Calculated properties

Crystal & Space group & measured & Functional & Result \\
\hline
SrCu$_{2}$O$_{2}$ & I4$_{1}$/amd & - & B3LYP & enthalpy of formation -1.6 eV atom⁻¹ \\
zinc telluride & F$\bar{4}$3m & volume 28.22 Å³/atom (diffraction) & AM05 & atomic volume 28 Å3/atom \\